Computed values

| compound | space group | system | theory | remark | result | experiment |
|---|---|---|---|---|---|---|
| Hf3S2Se3Te | P3m1 | +2.4% biaxial strain in the (0001) plane, other dimensions held | PBE+D3(BJ) | - | density of states within about 0.2 eV of the Fermi energy 0.131 states/eV per atom; strain-induced change in total energy 10.34 meV/atom; direction-averaged in-plane stress σ_ip (positive for tension) 2.765 GPa | - |
| Ag2H2PCl | Pm | - | PBEsol+D3(BJ) | - | computed band gap 0.79 eV | - |
| rutile VO2 | P42/mnm | -1.2% uniaxial strain along [001] | GGA-PBE | - | density of states within about 0.2 eV of the Fermi energy 0.507 states/eV per atom; spin polarization near the Fermi level 92.13 %; highest spin magnetic moment among all atomic sites 1.043 Bohr magnetons; strain-induced change in total energy 1.767 meV/atom; uniaxial stress (tension positive) -4.476 GPa | - |
| ordered AlP0.75As0.25 | No. 121 | -1% biaxial strain in the (001) plane | GGA-PBEsol | without LO-TO splitting | ω_max(Γ) 436 cm-1 | - |
| simple cubic selenium | - | - | r²SCAN | - | mean atomic volume 22.3 Å³/atom | Se (P21/c): volume 29.81 Å³/atom (299 K, diffraction) |
| YNaOS | No. 156 | on the lattice of YAgOS | SevenNet-l3i5 (machine-learned potential) | without LO-TO splitting | ω_max(Γ) 559 cm-1 | - |
| MgBi2 | No. 63 | - | MACE-MPA-0 (machine-learned potential) | - | mean atomic volume 29.1 Å³/atom | - |
| rock-salt scandium nitride | No. 225 | +1.5% biaxial strain in the (001) plane | PW91 | - | density of states within about 0.2 eV of the Fermi energy 0.020 states/eV per atom | - |
| La3AlGe | Pm-3m | - | PET-OMat-S (machine-learned potential) | - | longitudinal wave velocity of the polycrystalline aggregate 3.828 km s⁻¹; transverse acoustic velocity v_T in polycrystalline form 2.301 km s⁻¹; θ_D^el 226.3 K | - |
| InVO4 | Cmmm | - | GGA-PBEsol | - | heat of formation -1.95 eV atom⁻¹ | - |
| zirconium germanate | No. 123 | - | SevenNet-l3i5 (machine-learned potential) | - | mean atomic volume 10.5 Å³/atom | ZrGeO4 (I41/a): volume 10.41 Å³/atom (diffraction) |
| ordered Ga0.5In0.5N | No. 166 | -3.6% biaxial strain in the (0001) plane | HSE06@PBE | - | computed band gap 1.87 eV | Ga0.5In0.5N (alloy, wurtzite, P63mc): band gap 1.75 eV (film, 295 K, optical absorption) |
| Hg2Zn2SeSTe2 | No. 156 | -1.5% uniaxial strain along [0001] | CHGNet 0.3.0 (machine-learned potential) | - | mean atomic volume 29.1 Å³/atom | - |
| 1T-tin diselenide | - | -0.75% uniaxial strain along [0001] | PBE+D3(BJ) | without LO-TO splitting | ω_max(Γ) 239 cm-1 | - |
| cuprite cuprous oxide | - | +3% uniaxial strain along [111], other dimensions held | GGA-PBEsol | - | mean nearest-neighbour distance 1.858 Å; distance from copper to the closest atom in its first coordination shell 1.858 Å; largest Cu–ligand distance in the first coordination shell 1.862 Å | - |
| RuIrNiAl3 | P4mm | - | MACE-MPA-0 (machine-learned potential) | - | wavenumber of the lowest-lying optical phonon at the Brillouin zone centre (negative if imaginary) 97.76 cm-1 | - |
| HfZrS2Se2 | No. 156 | - | r²SCANh | - | computed band gap 1.23 eV | - |
| NiAg | No. 166 | - | r²SCAN | - | heat of formation 0.32 eV atom⁻¹ | - |
| AgNbP2 | No. 166 | - | vdW-DF-C09 | - | wavenumber of the lowest-lying optical phonon at the Brillouin zone centre (negative if imaginary) -31.43 cm-1 | - |
| NiAs-type AlAs | P63/mmc | - | PET-MAD-S 1.6 (machine-learned potential) | - | ΔE relative to the WZ phase 314.3 meV/atom | - |
| YSc2In2N5 | R3m | - | PET-MAD-S 1.6 (machine-learned potential) | - | G_H 109.4 GPa; VRH-averaged elastic modulus E 273.1 GPa; C11 356.1 GPa; C12 103.3 GPa; C13 87.08 GPa; C33 359.8 GPa | - |
| Sr2SnTiO6 | No. 38 | - | r²SCAN | doubtful: it includes the strain energy of another functional's geometry | heat of formation -2.98 eV atom⁻¹ | - |
| WReSe2Te2 | No. 156 | - | rev-vdW-DF2 | - | density of states within about 0.2 eV of the Fermi energy 0.597 states/eV per atom | - |
| SrCeNiO4 | No. 107 | - | GGA-PBE | - | a 3.799 Å; c 12.72 Å; density 6.338 g/cc; mean nearest-neighbour distance 2.062 Å | - |
| zinc silicon nitride | No. 156 | +1.2% biaxial strain in the (0001) plane | LDA | - | strain-induced change in total energy 3.764 meV/atom; direction-averaged in-plane stress σ_ip (positive for tension) 4.861 GPa | - |
| CsNaO8I2 | No. 166 | - | SevenNet-l3i5+D3(BJ) (machine-learned potential) | without LO-TO splitting | ω_max(Γ) 837 cm-1 | - |
| CaZr4O8 | No. 166 | - | r²SCAN | - | computed band gap 0.00 eV | - |
| Mn2SeTe | P2/m | - | r²SCAN | - | net spin moment 0.00 Bohr magnetons per atom | - |
| Hf3Ti3C4 | P3m1 | at 16 GPa | r²SCAN | - | density of states within about 0.2 eV of the Fermi energy 0.349 states/eV per atom | - |
| WTiMo2Te8 | No. 8 | +1% biaxial strain in the (100) plane | rev-vdW-DF2 | - | a 28.11 Å; lattice parameter b 3.605 Å; c 6.277 Å; density 7.736 g/cc; mean nearest-neighbour distance 2.744 Å; distance from tungsten to the closest atom in its first coordination shell 2.747 Å | - |
| BaHgTe2 | No. 166 | - | PET-MAD-S 1.6 (machine-learned potential) | without LO-TO splitting | ω_max(Γ) 111 cm-1 | - |
| Ti3Pt2NiGe3 | No. 119 | - | PET-OMat-S (machine-learned potential) | - | mean atomic volume 17.0 Å³/atom | - |